Simulation summary

Compound; Space group; Case; Theory; Remark; Result; expt.
HfZrSnSe6; P3m1, trigonal; -; r2SCAN+D3(BJ); -; "lattice parameter along the a axis 3.786 Å; lattice parameter c 18.61 Å; density ρ 6.198 g/cm^3; average nearest-neighbour interatomic distance 2.687 Å"; -
Sr2NiAsO6; Fm-3m, cubic; -; PBE+U; -; maximum local spin moment 1.790 Bohr magnetons; -
Ni2PBr; P-6m2, hexagonal; -; PBEsol; -; average volume per atom 14.7 Å^3/atom; -
Th2N2BrCl; P21/m; -3% biaxial strain in the (001) plane; r2SCAN; doubtful; hole effective mass (harmonic mean over directions) 1.135 m0; -
Nb2TaCN2; P3m1, trigonal; -; MACE-MPA-0 (machine-learned potential); without LO-TO splitting; ω_max(Γ) 530 cm⁻¹; -
BC8 Si; -; at 3 GPa; PBE; -; average volume per atom 17.8 Å^3/atom; Si (Ia-3) at ambient pressure: volume 18.26 Å³/atom (diffraction)
MnFeBr4; -; 2D form, +2% uniaxial strain in its plane, at right angles to a shortest lattice vector; LDA; -; "density of states at the Fermi energy 1.099 states/eV per atom; spin polarisation in the vicinity of the Fermi level -99.99 %; maximum local spin moment 4.326 Bohr magnetons"; -
NaCl-type ZnS; -; -; PBE; -; average volume per atom 16.6 Å^3/atom; ZnS (P63mc): volume 19.81 Å³/atom (diffraction)
Y2Sc5InN8; P4/mmm, tetragonal; -; PET-MAD-S 1.6 (machine-learned potential); -; "stiffness matrix element C44 137.1 GPa; Voigt-Reuss-Hill Poisson ratio ν_VRH 0.196; longitudinal sound speed in the polycrystalline material 8.227 km/s; aggregate shear-wave velocity VS 5.059 km/s; Debye temperature from elastic constants 718.2 K"; -
Ni6MnO8; R-3m, rhombohedral; -; PBEsol+U; -; maximum local spin moment 3.144 Bohr magnetons; -
stannite Cu2HgSiTe4; I-42m; -3.6% biaxial strain in the (001) plane, other dimensions held; MACE-MPA-0 (machine-learned potential); -; lowest optical phonon frequency at Γ (imaginary shown as negative) 33.54 cm⁻¹; -
BP; -; 2D form; PBEsol; -; "average nearest-neighbour interatomic distance 1.849 Å; vertical distance between the top and bottom atoms 0.000 Å; lattice parameter along the a axis 3.203 Å; average of the 3 shortest interatomic distances from the P site 1.849 Å"; -
LaScO3; P3m1, trigonal; on the lattice of LaYO3; GW (G₀W₀@PBE); -; calculated direct gap Eg,dir 5.127 eV; unstrained LaScO3 (Pnma): band gap 6.0 eV (onset of optical conductivity)
Ga7AlAs8; Pm, monoclinic; -; MACE-MPA-0 (machine-learned potential); -; average volume per atom 23.7 Å^3/atom; -
MgZn3SSe3; Pm, monoclinic; +2% biaxial strain in the (001) plane; LDA; -; "hole effective mass (harmonic mean over directions) 0.294 m0; total energy per atom referenced to zero strain 3.746 meV per atom; mean in-plane stress (negative in compression) 1.393 GPa"; -
InP; -; +2% uniaxial strain along [111]; PBE+D3(BJ); -; "hole effective mass (harmonic mean over directions) 0.097 m0; total energy per atom referenced to zero strain 3.309 meV per atom; uniaxial stress (+ tensile, − compressive) 2.063 GPa"; unstrained InP (F-43m): hole mass 0.56 m_e (300 K)